DFT results

[GFN1-xTB (tight binding)] Al4P3As [Amm2, no. 38], biaxial ε_∥ = -1.5%, (010) plane: cell volume per atom = 21.0 Å³ per atom
[PBEsol] CaLa2SiO6 [R-3, no. 148]: B_0 = 154 GPa
[PBEsol] ZnPbSn2P3Sb [P1, no. 1], +1% biaxial (100) strain at constant perpendicular cell length: minimum optical phonon frequency ω_min at the Γ point (imaginary modes negative) = 50.46 1/cm
[r2SCAN-L] Ir4Ga3Al [P4/mmm, no. 123]: electronic DOS in a window of about ±0.2 eV centered on the Fermi energy = 0.361 states/eV per atom
[PET-MAD-S 1.6+D3(BJ) (machine-learned potential)] Rb2GeF4Br2 [I4/mmm, no. 139], biaxial ε_∥ = +0.75%, (100) plane: strain-induced change in total energy = 0.321 meV atom⁻¹, mean in-plane stress (negative in compression) = 0.284 GPa
[HISS] Y6Ge3SeS2 [C2/m, no. 12]: theoretical band-gap energy = 0.00 eV
[HSE06] CaZrPbO5 [P-1], +2.4% uniaxial strain along [100]: theoretical band-gap energy = 2.93 eV
[MACE-MPA-0+D3(BJ) (machine-learned potential)] K2CuIrH6 [P-3m1, no. 164]: cell volume per atom = 13.2 Å³ per atom
[rigid-ion Morse (force field)] scheelite-type zirconium orthogermanate (remark: without LO-TO splitting): highest Γ-point phonon frequency = 904 1/cm; vs lab value: highest zone-centre phonon = 802 cm⁻¹ (powder, Raman spectroscopy)
[PET-OMAD-S (machine-learned potential)] Sc6AlN7 [Immm], +0.8% biaxial strain in the (001) plane: cell volume per atom = 10.9 Å³ per atom
[PET-OMAD-S (machine-learned potential)] TaWMo4 [C2/m, no. 12]: cell volume per atom = 15.7 Å³ per atom
[HISS] Al7As5Sb2 [R3m, no. 160], at p = 3 GPa: theoretical band-gap energy = 1.18 eV
[MS-PBEl] Si5C3 [I-42m], +1.5% uniaxial strain along [001]: cell volume per atom = 12.7 Å³ per atom
[PBEsol] ZnC4H4SeS3 [P1, no. 1] (remark: doubtful): m_e* = 1.57 m0
[BLYP] Mg2NiAg [Fm-3m]: enthalpy of formation = -0.23 eV atom⁻¹
[PBEsol+D3] AlB4N5 [I-4, no. 82], at p = 4 GPa: theoretical band-gap energy = 3.83 eV